Computed values

Ga3AlSb4 in Amm2 by r²SCAN (remark: without LO-TO splitting) -> highest phonon wavenumber at q = 0 (without LO–TO splitting) 324 cm⁻¹
AsBaCoO₆ in P312, No. 149 by SOGGA (remark: without LO-TO splitting) -> highest phonon wavenumber at q = 0 (without LO–TO splitting) 693 cm⁻¹
L12 PtNi3 in Pm-3m, -1% biaxial strain in the (110) plane by PET-OMat-S (machine-learned potential) -> frequency of the lowest Γ-point optical mode (negative values denote imaginary frequencies) 152.1 cm⁻¹
Hf₃PtS₇Te in R3m, No. 160 by MACE-MPA-0 (machine-learned potential) -> G_Hill 21.43 GPa, Young's modulus E in the Hill approximation 55.40 GPa, elastic constant C11 72.59 GPa, elastic constant C12 27.45 GPa, elastic constant C13 31.11 GPa, elastic constant C33 76.88 GPa
MgSb₄Si₂Zn in I4̄, No. 82 by N12 -> formation energy 0.1 eV/atom
BaLu₂O₃ in P3̄m1, No. 164 by PBEsol -> theoretical energy band gap 0.0 eV
SrMg2Bi2 in I4/mmm, -1% biaxial strain in the (001) plane by HSE06 (remark: without LO-TO splitting) -> highest phonon wavenumber at q = 0 (without LO–TO splitting) 255 cm⁻¹
MgZn2O3 in P3m1 by PET-OMAD-S+D3(BJ) (machine-learned potential) -> lattice thermal conductivity at 300 K, averaged over x, y and z 33.94 W m-1 K-1, κL (⊥ c, 300 K) 37.53 W m-1 K-1, lattice contribution to the c-axis thermal conductivity at 300 K 26.75 W m-1 K-1, directionally averaged lattice thermal conductivity at 300 K without isotope scattering 36.68 W m-1 K-1
Ba₂Cd₂Cu₂S₅ in C2/m, No. 12, +2% uniaxial deformation along [001] by DD-RSH-CAM+SOC -> theoretical energy band gap 2.7 eV; vs experiment: unstrained Ba2Cd2Cu2S5 (C2/m): band gap 2.21 eV (UV-vis diffuse reflectance)
CaMg6Y in P4/mmm by r2SCAN+SOC -> electronic density of states near the Fermi level (within about 0.2 eV) 0.687 states/eV per atom
Ni₂Ta in Fd3̄m, No. 227 by mBEEF -> formation energy -0.2 eV/atom
NSY₂ in R3m, No. 160 by PBEsol -> formation energy -1.9 eV/atom
GeLi₂SSe₃Sn in Cm, No. 8, (100) in-plane biaxial strain of -1.6% by BEEF-vdW -> strain energy 3.003 meV/atom, average in-plane normal stress (+ tensile, − compressive) -1.149 GPa
cubic perovskite Cl₃CsYb by HSE06 -> theoretical minimum direct band gap 3.167 eV
In7As5Sb2 in I-4m2 by PBEsol -> frequency of the lowest Γ-point optical mode (negative values denote imaginary frequencies) 29.59 cm⁻¹, lattice thermal conductivity at 300 K, averaged over x, y and z 8.868 W m-1 K-1, κL (⊥ c, 300 K) 10.14 W m-1 K-1, directionally averaged lattice thermal conductivity at 300 K without isotope scattering 8.885 W m-1 K-1
Cd₅S₄Se₂Sn in P3̄m1, No. 164 by PET-OMAD-S (machine-learned potential) -> elastic constant C44 34.89 GPa, isotropic Poisson ratio (VRH) 0.312, polycrystalline longitudinal elastic wave velocity vl 4.196 km/s, transverse elastic wave velocity in the polycrystal 2.195 km/s, θD from the mean sound velocity 264.1 K
F₆MgRa₂ in I4/mmm, No. 139 by r²SCAN -> calculated density 6.912 g cm⁻³, mean nearest-neighbour distance 2.285 Å, cell parameter a 4.109 Å, lattice parameter c 16.80 Å, average of the 12 shortest interatomic distances from the Ra site 2.954 Å
Au₂HfZn in P4/mmm, No. 123 by PBEsol -> theoretical energy band gap 0.0 eV
Al2InGaTe2SeS in Cm by rVV10 -> formation energy -0.5 eV/atom
Mn₂O₆Pb in P3̄1m, No. 162 by r²SCAN (remark: not the ground state) -> magnetic moment per atom 0.7 μ_B/atom
BrCl₂F₄IK₄ in Amm2, No. 38, -4.5% (001) biaxial strain, out-of-plane dimension fixed by ωB97X -> theoretical energy band gap 8.1 eV
AlIn₃N₃Sb in Pmm2, No. 25 by LDA -> formation energy -0.1 eV/atom
Ag3Te in Pm-3m by PBEsol -> total EPC strength λ 0.450, average distance an electron travels between collisions at 300 K 10.17 nm
CuGaHf₂ in Amm2, No. 38 by r²SCAN -> V/N 18 Å3/atom
LiNi₅ in P4/mmm, No. 123 by PET-OMat-S (machine-learned potential) (remark: without LO-TO splitting) -> highest phonon wavenumber at q = 0 (without LO–TO splitting) 406 cm⁻¹
Al₂As₄Ba₂Sr in C2/m, No. 12 by HSE06 -> theoretical energy band gap 0.8 eV
AlGeP in P3m1 by PBEsol -> effective mass of electrons 0.34 m_e
Ba₃S₇Ti₂ in I4/mmm, No. 139, at 1 GPa by PET-OMAD-S (machine-learned potential) -> V/N 23 Å3/atom
BBi₅Ga₃In in R3m, No. 160, with the lattice vectors of InGa₃BSb₅ by PET-OMat-S (machine-learned potential) (remark: without LO-TO splitting) -> highest phonon wavenumber at q = 0 (without LO–TO splitting) 488 cm⁻¹
RhSn in P63/mmc, on the lattice of RhBi by PET-OMAD-S (machine-learned potential) (remark: without LO-TO splitting) -> highest phonon wavenumber at q = 0 (without LO–TO splitting) 182 cm⁻¹
PtS₄Se₂Sn₂ in P3m1, No. 156 by r2SCAN+D3(BJ) -> effective mass of electrons 0.49 m_e
Hf₂Nb₇ in C2/m, No. 12 by r²SCAN -> V/N 19 Å3/atom